Within PET-MAD-S 1.6 (machine-learned potential), Zn2GeSiN4 (I-4) is found to have a lowest optical phonon at the zone centre (negative if imaginary) of 181.4 cm⁻¹. Rb₂HgSe (Fm3̄m, no. 225) was studied in DFT (r2SCAN), where its mean electron mass equals 0.38 m_e. Within SevenNet-0 (machine-learned potential), VO (P-62m) (remark: doubtful: it relaxed to a cell whose proportions differ from the given one's by over 8%) is found to have a volume of 11.5 Å³/atom. Experiment gives VO (Fm-3m) a volume of 8.74 Å³/atom (diffraction). Within SOGGA, IrAgCu2Al4 (P3m1) is found to have an energy of formation of -0.34 eV/atom. Within SevenNet-l3i5 (machine-learned potential), MnAl (Pm3̄m, no. 221) (ε_biax = +2% in the (111) plane) is found to have an energy relative to the unstrained cell of 7.380 meV/atom and a mean in-plane stress, positive in tension of 4.364 GPa. Within RPA@r²SCAN, CoN (F4̄3m, no. 216) is found to have an energy of formation of 0.34 eV/atom. Within vdW-DF3-opt2, Cs₂LiRhCl₆ (P3̄m1, no. 164) is found to have a lowest optical phonon at the zone centre (negative if imaginary) of 46.44 cm⁻¹. Within PET-OMat-S (machine-learned potential), ZnAl₆SnN₈ (P4̄2m, no. 111) is found to have an elastic constant C44 of 146.3 GPa, a Poisson's ratio (Hill average) of 0.248, a longitudinal speed of sound in a polycrystal of 8.701 km/s, a transverse speed of sound in a polycrystal of 5.035 km/s and an elastic Debye temperature of 738.8 K. Within r²SCAN+SOC, CoPt₂Ni (P4/mmm, no. 123) is found to have a density of states within about 0.2 eV of the Fermi level of 0.934 states/eV per atom, a largest spin moment on one atom of 2.217 μB and a largest orbital moment on one atom, in size of 0.091 μB. Within DFT (PBEsol), full-Heusler MnCo₂Al (+1.6% biaxial strain in (001), no Poisson relaxation) is found to have a net moment of 1.01 μB/atom. Experimentally, unstrained MnCo2Al (Fm-3m) has a saturation moment per atom of 1.002 μB (polycrystal, 4.2 K, magnetisation at 70 kOe). Within hybrid DFT (HSE06), zinc-blende SiGe (F-43m) (+1.2% uniaxial strain along [001]) (remark: without LO-TO splitting) is found to have a top optical phonon of 421 cm-1. In experiments on Si0.5Ge0.5 (diamond-type random alloy, Fd-3m), the highest zone-centre phonon is 490 cm⁻¹ (film, 300 K, Raman scattering). Within HSE12, RbOsF6 (R-3m) (on the lattice of CsOsF6) is found to have a lowest optical phonon at the zone centre (negative if imaginary) of 20.40 cm⁻¹. Within DFT-LDA, Ag₂TeBr₆ (R3̄, no. 148) is found to have a calculated band gap of 1.46 eV. Within DFT (PBEsol), V₂SiO₅ (I4₁/amd, no. 141) (-3% strain applied along the [001] axis) is found to have a net moment of 0.44 μB/atom. Ca₂PbI₆ (C2/m, no. 12) was studied in DFT-LDA, where its energy of formation equals -1.65 eV/atom. Within DFT (PBEsol), CaTi2Pt2 (I4/mmm) is found to have a bulk modulus of 125 GPa. Within DFT (r2SCAN), zircon-type HfSiO₄ (external pressure of 15 GPa) is found to have a lattice constant a of 6.425 Å, a lattice constant c of 5.881 Å, a density of 7.402 g/cm³, a mean distance to the nearest neighbour of 1.677 Å, a shortest distance from O to its first shell of neighbours of 1.602 Å and a longest distance from O to its first shell of neighbours of 1.602 Å. Experimentally, HfSiO4 (zircon type (hafnon), I41/amd) at ambient pressure has a density of 6.95 g/cm³ (synthetic). Experimentally, HfSiO4 (zircon-type tetragonal, I41/amd) has a = 6.572, c = 5.963 Å (earlier structure determination). Within hybrid DFT (HSE06), CoZrF₆ (R3̄, no. 148) (external pressure of 3 GPa) is found to have a volume of 13.5 Å³/atom. In the lab, CoZrF6 (Fm-3m) at ambient pressure shows a volume of 15.93 Å³/atom (diffraction). Within DFT (r2SCAN), GeSi₃ (I4̄2d, no. 122) (+1.5% strain applied along the [100] axis) is found to have an energy relative to the unstrained cell of 1.877 meV/atom and a uniaxial stress, positive in tension of 1.954 GPa. Co₂Al₃ (I4/mmm, no. 139) was studied in DFT (PBEsol) (remark: without LO-TO splitting), where its top optical phonon equals 418 cm-1. ScPS2 (Cm) was studied in rev-vdW-DF2, where its volume equals 22.9 Å³/atom. CoRu₃Ni₄ (P4/mmm, no. 123) was studied in DFT (r2SCAN) (remark: doubtful: the cell isn't fully relaxed), where its density of states within about 0.2 eV of the Fermi level equals 1.161 states/eV per atom, its spin polarisation near the Fermi level equals -18.18 %, its shear modulus (Hill average) equals 66.43 GPa, its Young's modulus (Hill average) equals 182.9 GPa, its elastic constant C11 equals 352.5 GPa and its elastic constant C12 equals 149.9 GPa. Within DFT-LDA, Ba3Y2S6 (I4/mmm) is found to have a mean electron mass of 0.96 m_e. Cs₃KH₄ (Cmmm, no. 65) was studied in r²SCAN+D3(BJ), where its mean electron mass equals 0.49 m_e.